Computed values

BaPbTi2O6 (P4/mmm) (-1.5% biaxial strain in the (001) plane) was studied in PBEsol, where its lattice constant a equals 3.892 Å, its lattice constant c equals 7.983 Å, its density equals 7.364 g/cm³, its mean distance to the nearest neighbour equals 2.117 Å, its shortest distance from Ti to its first shell of neighbours equals 1.946 Å and its longest distance from Ti to its first shell of neighbours equals 2.023 Å.
ordered Ba0.5Ca0.5Ga2 (Pmmm, no. 47) was studied in rSCAN, where its density of states within about 0.2 eV of the Fermi level equals 0.430 states/eV per atom.
Al1 In2 O4 Sc1 (P-3m1, no. 164) was studied in revPBE (remark: without LO-TO splitting), where its top optical phonon equals 601 cm⁻¹.
Within PBE, As1 Ba1 Ca1 Lu1 O6 (P42/mmc, no. 131) (biaxial ε∥ = -1%, (001) plane) is found to have a mean electron mass of 0.39 electron masses.
Within PBEsol, Cd1 O6 Pb1 Se2 (Pm, no. 6) (remark: doubtful) is found to have a hole mass (harmonic mean over directions) of 1.561 m_e.
C7 Ge1 Si8 (Pm, no. 6) (biaxially strained by +2% in the (100) plane, cell otherwise fixed) was studied in PBEsol, where its mean distance to the nearest neighbour equals 1.936 Å, its shortest distance from C to its first shell of neighbours equals 1.870 Å and its longest distance from C to its first shell of neighbours equals 2.075 Å.
Bi1 Li1 Te2 (R-3m, no. 166) was studied in PBE (remark: doubtful), where its mean electronic relative permittivity equals 16.48 and its long-wavelength refractive index (mean over directions) equals 4.060.
Within PBE, L12 Pt3In (Pm-3m, no. 221) is found to have an energy of formation of -0.4 eV per atom.
Within LDA, TiTaCo6 (P4/mmm) is found to have a volume of 11 Å³ per atom.
Within PBE, Au1 Ni1 P3 (C2/m, no. 12) is found to have a calculated gap between filled and empty bands at the mesh's k-points, which can be wider than the band gap (0 if under 0.1 eV) of 0.00 eV.
spinel Sc2MnSe4 was studied in PBEsol, where its largest spin moment on one atom equals 4.223 μB. Measurements on it find an ordered moment of 3.57 μB (for Mn, 1.25 K, neutron powder diffraction).
Within PBE, Fe1 Ni3 (Fm-3m, no. 225) (remark: doubtful) is found to have a density of states within about 0.2 eV of the Fermi level of 0.991 states/eV per atom and a spin polarisation near the Fermi level of -59.21 %.
Sn4S5Se3 (Cm) (+1.6% uniaxial strain along [100], other dimensions held) was studied in PBE, where its calculated smallest direct gap equals 0.607 eV. In the lab, unstrained SnS1.25Se0.75 (alloy, P-3m1) shows an optical gap of 1.71 eV (300 K, piezoreflectance).
Within LDA, B2 Co1 Fe1 (P21/m, no. 11) is found to have a density of states within about 0.2 eV of the Fermi level of 0.738 states/eV per atom, a spin polarisation near the Fermi level of -59.65 % and a largest spin moment on one atom of 0.907 μB.
Ge1 O6 Pb2 Zr1 (Amm2, no. 38) was studied in PBEsol, where its mean electron mass equals 0.59 electron masses.
Within HSE06, Al1 Cr2 Nb1 S6 (R3, no. 146) is found to have a net moment of 0.4 μB per atom.
SbAs (antimony arsenide) (R3m, no. 160) was studied in HSE06, where its calculated band gap equals 0.0 eV. When SbAs (R3m) is measured, the band gap is 0 eV (metallic, no gap).
rock salt tantalum carbide was studied in LAK, where its volume equals 11 Å³ per atom. In experiments on it, the volume is 11.04 Å³/atom (diffraction).
Within GFN1-xTB (tight binding), Pb1 Si6 Sn1 (P-42m, no. 111) is found to have a volume of 25 Å³ per atom.
Within optB88-vdW, Ge3SnZr2O9 (Cmmm) (at 12 GPa) (remark: doubtful) is found to have a hole mass (harmonic mean over directions) of 1.475 m_e.
Within r²SCAN+rVV10, O8 Ti2 V1 W1 (Cmmm, no. 65) (remark: not the ground state) is found to have a calculated band gap of 0.0 eV.
Within LDA, rock salt niobium carbide is found to have a density of states at the Fermi level of 0.360 states/eV per atom and a mean Fermi velocity of 8.224 10⁵ m/s.
S3 Sb1 Tl3 (R3m, no. 160) (sheared by +6.75% between the [0001] and [1-100] axes) was studied in r2SCAN, where its hole mass (harmonic mean over directions) equals 0.372 m_e. Experimentally, unstrained S3 Sb1 Tl3 (R3m) has a hole mass of 0.88 m_e (heavy holes, 10 K, from exciton line shapes in wavelength-modulated reflection).
Within PBEsol, Ge3N4 (germanium nitride) (I-43d, no. 220) (remark: without LO-TO splitting) is found to have a top optical phonon of 834 cm⁻¹. In the lab, Ge3N4 (Fd-3m) shows a highest zone-centre phonon of 854 cm⁻¹ (polycrystal, Raman).